1. Pt4Zn3Au (space group Fmm2): LDA (remark: doubtful: it includes the strain energy of another functional's geometry) E_form -0.29 eV per atom
2. Fe3Al (space group Fm-3m), neutral O interstitial, 32-atom cell: HSE06 net μ_spin per cell 64.64 μ_B, largest atomic spin magnetic moment 2.959 μ_B
3. AgNiTe2 (space group R-3m), neutral native Ni interstitial (Ni_i), 28-atom simulation cell, with respect to the elemental phases: r²SCAN defect formation energy -0.04 eV
4. TaWS3Se, neutral S vacancy (site 1 of 3) in a sheet, 36-atom cell, from the pure elements: HSE06 (remark: doubtful: it includes the strain energy of another functional's geometry) defect formation energy 3.72 eV
5. Al2Se5 (space group C2/m): r2SCAN+D3(BJ) electron effective mass m* 0.29 m_e
6. TiNi3 (space group I4/mmm), (100) surface, 5.3 Å film: PBEsol near-Fermi-level density of states (DOS, window half-width ≈ 0.2 eV) 1.089 states/eV per atom
7. KVS2O8 (space group R-3), neutral native S interstitial (S_i), cell size N_atoms = 36: r²SCAN maximum host-atom displacement 1.271 Å
8. YInO3 (space group P63cm), substitutional C impurity at the O site (C_O) (site 3 of 4), substituted fraction x = 1/18: HSE06 calculated widest band gap in the vicinity of the Fermi level 2.169 eV, calculated electronic gap between occupied and empty levels 2.169 eV, net μ_spin per cell 2 μ_B, largest atomic spin magnetic moment 1.176 μ_B [expt.: undoped YInO3 (P63cm): band gap 3.8 eV (powder, diffuse reflectance edge)]